Computed values

Pt₂VMoSe₈ in No. 3 by r²SCAN+rVV10 (remark: doubtful) → mean atomic volume 21.6 Å³/atom
CoTa₂ in No. 140 by EAM (force field) → mean atomic volume 15.7 Å³/atom; vs experiment: volume 15.49 Å³/atom (diffraction)
ZnRu₃Si₂ in No. 123, at 12 GPa by r²SCAN → mean atomic volume 12.2 Å³/atom
SnTlCsF₆ in No. 149 by HSE06 → mean atomic volume 24.2 Å³/atom
Al₃Fe₂RhZr₃ in No. 189 by HSE06 → mean atomic volume 16.0 Å³/atom
Pt6HfGe4 in P-6m2 by WC → mean atomic volume 16.4 Å³/atom
TiTaO4 in P21/c by SevenNet-0 (machine-learned potential) → mean atomic volume 11.4 Å³/atom
hexagonal diamond Si in P63/mmc, -1.2% biaxial strain in the (11-20) plane by LDA → mean atomic volume 19.3 Å³/atom; vs experiment: unstrained Si (Fd-3m): volume 20.02 Å³/atom (diffraction)